Computed values

CuSiO3·H2O (R-3) by r2SCAN+D3 => ΔE_f -1.7 eV atom⁻¹; vs measured: formation enthalpy = -324.8 kcal/mol for CuSiO3(H2O) (dioptase)
SrHI3O9 (P2_1/c) by BEEF-vdW => ΔE_f -0.9 eV atom⁻¹
half-Heusler titanium cobalt antimonide by r2SCAN+D3 => ΔE_f -0.7 eV atom⁻¹
Ba2ZnWO6 (Fm-3m) by r2SCAN+rVV10, corrected for spin-orbit coupling => ΔE_f -2.8 eV atom⁻¹
samarium aluminate perovskite by rVV10 => ΔE_f -3.5 eV atom⁻¹; vs measured: formation enthalpy = -1790 kJ/mol (perovskite, 298 K)
SrAuSi3 (I4mm) by r2SCAN+rVV10 => ΔE_f -0.4 eV atom⁻¹
B27 titanium monosilicide by vdW-DF3-opt2 => ΔE_f -0.8 eV atom⁻¹; vs measured: formation enthalpy = -39.2 kcal/mol (298 K)
Na2B8O13 (disodium octaborate) (P2_1/c) by optB88-vdW => ΔE_f -2.6 eV atom⁻¹; vs measured: formation enthalpy = -1413.2 kcal/mol, or -2.6645 eV/atom (298 K)
PrRu4P12 (Im-3) by HSE06+D3 => ΔE_f -0.9 eV atom⁻¹
HfPtSn (F-43m) by MS2 => ΔE_f -1.0 eV atom⁻¹
Cu2ZnSnSe4 (I-42m) by BEEF-vdW => ΔE_f -0.4 eV atom⁻¹; vs measured: Cu2ZnSnSe4 (I-4): formation enthalpy = -392 kJ/mol (calorimetry of direct synthesis from the elements)
pseudo-hollandite TlCr5Se8 by r²SCAN => ΔE_f -0.8 eV atom⁻¹
Re4Si7 (Cm) by r²SCAN => ΔE_f -0.4 eV atom⁻¹
YNiAl (P-62m) by MS2 => ΔE_f -0.5 eV atom⁻¹
Nb2CAs MAX phase (P6_3/mmc) by HSE06+D3 => ΔE_f -0.9 eV atom⁻¹
ErVO4 (erbium orthovanadate) (I4_1/amd) by MS2 => ΔE_f -3.1 eV atom⁻¹
rhombohedral bismuth telluride (R-3m) by r2SCAN+D3 => ΔE_f -0.3 eV atom⁻¹; vs measured: formation enthalpy = -77.4 kJ/mol (298 K)
beta-MnS (F-43m) by PBE0 => ΔE_f -1.2 eV atom⁻¹; vs measured: formation enthalpy = -47.6 kcal/mol (β, sphalerite, 298 K)
YbAl2 (Fd-3m) by PBE => ΔE_f -0.4 eV atom⁻¹
D022 VAl3 (I4/mmm) by OFR2 => ΔE_f -0.3 eV atom⁻¹; vs measured: formation enthalpy = -111 kJ/mol (at 298 K, by calorimetry)
Ni2B (I4/mcm) by PBEsol => ΔE_f -0.3 eV atom⁻¹; vs measured: formation enthalpy = -63.8 kJ/mol (tetragonal, 298 K)
perovskite neodymium scandate by vdW-DF2 => ΔE_f -3.8 eV atom⁻¹
Ga4SnSe7 (Pc) by revPBE => ΔE_f -0.6 eV atom⁻¹
LaB4 (P4/mbm) by PET-OMATPES (a learned potential that was trained on r2SCAN), at its own relaxed structure and not DFT's => ΔE_f -0.6 eV atom⁻¹
Cs2HgSn3S8 (P2_12_12_1) by r2SCAN+D3 => ΔE_f -0.8 eV atom⁻¹
α-cobalt(II) iodide (P-3m1) by r²SCAN => ΔE_f -0.3 eV atom⁻¹; vs measured: formation enthalpy = -88.7 kJ/mol (298 K)
CsCl-type ammonium chloride (P-43m) by r²SCAN => ΔE_f -0.7 eV atom⁻¹; vs measured: NH4Cl (cubic, Pm-3m): formation enthalpy = -315.4 kJ/mol (293 K)
RuO2 (Pa-3) by revTPSS => ΔE_f -0.9 eV atom⁻¹; vs measured: RuO2 (tetragonal, P42/mnm): formation enthalpy = -305 kJ/mol (298 K)
chalcopyrite copper aluminum ditelluride by AM05 => ΔE_f -0.3 eV atom⁻¹
LaVO4 (P21/c) by revTPSS => ΔE_f -3.0 eV atom⁻¹
InSb2Se4Br (C2/m) by PBE => ΔE_f -0.4 eV atom⁻¹
half-Heusler TiPtSn by r2SCAN, corrected for spin-orbit coupling => ΔE_f -0.9 eV atom⁻¹